DFT results

Crystal; Space group; Case; Method; Remark; Top optical phonon [cm-1]; experiment
Zn2SnSiO6; R3; -; MACE-MPA-0 (machine-learned potential); without LO-TO splitting; 735; -
BaCa3Al2Nb2O12; I4mm; -; SevenNet-l3i5 (machine-learned potential); without LO-TO splitting; 929; -
Ge6SnSe7; No. 139; -; PET-OMat-S (machine-learned potential); without LO-TO splitting; 198; -
SrMgO2; No. 123; -; AM05; without LO-TO splitting; 476; -
hexagonal close-packed Li; -; -1% uniaxial deformation along [11-20]; PBE; without LO-TO splitting; 300; -
SrGaGeH; P3m1; -; PBEsol; without LO-TO splitting; 1095; -
ZnIn; No. 51; -; PBE; without LO-TO splitting; 157; -
InAlO3; R3c; +0.75% biaxial strain in the (0001) plane; SevenNet-0 (machine-learned potential); without LO-TO splitting; 641; -
zinc-blende CuBr; -; -0.8% uniaxial deformation along [110]; PET-MAD-S 1.6 (machine-learned potential); without LO-TO splitting; 138; unstrained CuBr (F-43m): highest zone-centre phonon = 135 cm⁻¹ (77 K, inelastic neutron scattering)
CoNi4Si10; No. 166; -; MACE-MPA-0 (machine-learned potential); without LO-TO splitting; 345; -
TaAlN2; P-6; -; PET-OMat-S (machine-learned potential); without LO-TO splitting; 682; -
Ag3Cu3Al2; No. 25; -; PET-OMat-S (machine-learned potential); without LO-TO splitting; 255; -
YInAl2N4; No. 8; -; PBE; without LO-TO splitting; 649; -
InAl2PAs2; No. 44; -; PBE; without LO-TO splitting; 414; -
wurtzite SnC; P63mc; +1.5% biaxial strain in the (0001) plane; PBE; without LO-TO splitting; 602; -
rock-salt CsCl; Fm-3m; -; LAK; without LO-TO splitting; 116; CsCl (Pm-3m): highest zone-centre phonon = 101 cm⁻¹ (film, far-infrared transmission)
ZrNbMn; No. 74; -; SevenNet-0 (machine-learned potential); "doubtful: it relaxed to a cell whose proportions differ from the given one's by over 8%; without LO-TO splitting"; 199; -
ZrMoO4; No. 4; -; PET-OMAD-S (machine-learned potential); without LO-TO splitting; 690; -
InAl3O6; No. 148; -; MACE-MPA-0 (machine-learned potential); without LO-TO splitting; 735; -
LiAgCl2; P4/mmm; -; MACE-MPA-0+D3(BJ) (machine-learned potential); without LO-TO splitting; 213; -
BeBr2; Ibam; -; r²SCAN+D3(BJ); without LO-TO splitting; 598; highest zone-centre phonon = 585 cm⁻¹ (powder, Raman spectroscopy)
MgZnSeTe; No. 25; -; PET-OMat-S (machine-learned potential); without LO-TO splitting; 272; -
zinc-blende GaSb; F-43m; +2% biaxial strain in the (001) plane; PBEsol; without LO-TO splitting; 217; GaSb (F-43m): highest zone-centre phonon = 226 cm⁻¹ (by Raman scattering, on a bulk sample)
LaSc2F9; Cmmm; -; PBEsol; without LO-TO splitting; 603; -